First-principles data

SbSeI (Pmn21) by optB86b-vdW -> volume 34 Å³/atom [experiment: SbSeI (Pnma): volume = 31.15 Å³/atom (diffraction)]